DFT results

cubic Gd3Cu3Sb4 (I-43d, cubic) was studied in r2SCAN meta-GGA, where its largest spin moment on one atom equals 7.063 μB.

Within r2SCAN meta-GGA, rhombohedral Ca3MnNiO6 (R-3c, rhombohedral) (remark: not the ground state) is found to have a largest spin moment on one atom of 2.581 μB. Measurements on it find an ordered moment of 2.2 μB (for Mn, neutron powder diffraction).

Within DFT-LDA, tetragonal MgMnCu2S4 (100) (I-42m, tetragonal) (8.0 Å slab) is found to have a largest spin moment on one atom of 4.175 μB.

Within SCAN+rVV10, the point defect Ge_As in rhombohedral BaTa2As2O11 (R-3m, rhombohedral) (with 25% germanium) (remark: doubtful: the cell's symmetry or starting geometry may have kept it from a lower structure) is found to have a largest spin moment on one atom of 0.359 μB.

Within HSE06 hybrid DFT, monoclinic Ta2TiO6 (C2/m, monoclinic) is found to have a largest spin moment on one atom of 0.923 μB.

Within HSE06 hybrid DFT, monoclinic CoAgCu (001) (C2/m, monoclinic) (13.5 Å slab) (remark: doubtful: the cells may be in different spin or electronic states, so their differences needn't come from the stated change) is found to have a largest spin moment on one atom of 2.022 μB.

trigonal CsScMnBr6 (11-20) (P312, trigonal) (6.8 Å slab) was studied in r2SCAN meta-GGA, where its largest spin moment on one atom equals 4.444 μB.

Within r2SCAN meta-GGA, NiBiAsO5 (P-1) is found to have a largest spin moment on one atom of 1.698 μB.

Within HSE06 hybrid DFT, monoclinic Cu2NiSiO5 (C2/m, monoclinic) is found to have a largest spin moment on one atom of 1.735 μB.

Within DFT (PBEsol), rhombohedral KCeS2 (R-3m, rhombohedral) is found to have a largest spin moment on one atom of 0.896 μB. When KCeS2 (R-3m) is measured, the ordered moment is 0.32 μB (delafossite, rhombohedral, for Ce, 0.072 K, neutron powder diffraction).

α-Fe2O3 (R-3c) was studied in r2SCAN meta-GGA, where its largest spin moment on one atom equals 4.074 μB. In experiments on Fe2O3 (R-3c), the ordered moment is 5 μB (α, corundum, for Fe, approximate, neutron diffraction).

Within TASK, hexagonal La3MnAlS7 (P6_3, hexagonal) (remark: not the ground state) is found to have a largest spin moment on one atom of 4.488 μB.

Within DFT (PBEsol), the (110) surface of Cs2NaTiBr6 (Fm-3m) (7.7 Å film) is found to have a largest spin moment on one atom of 0.858 μB.

Within HSEsol, Y2NiF8 (C2/m) is found to have a largest spin moment on one atom of 1.788 μB.

Within HLE17, the point defect Vac_H^0 (next to 1 S) in triclinic Cs2H2SSe (P1, triclinic) (36-atom host supercell) (remark: doubtful: differences from other cells or methods may come from unequal k-meshes, smearings or other settings) is found to have a largest spin moment on one atom of 0.557 μB.

A two-dimensional crystal of alpha-TiCl3 (2-layer) was studied in r2SCAN+D3(BJ) (remark: doubtful: the cells may be in different spin or electronic states, so their differences needn't come from the stated change), where its largest spin moment on one atom equals 0.880 μB.